crystal	space group	theory	volume [Å³/atom]	measured
tetragonal SrAg2Ta2O7	I4/mmm, #139	r²SCAN+rVV10	13.7	-
SnHPO4	P21/c	r²SCAN+rVV10	12.6	volume = 12.88 Å³/atom (diffraction)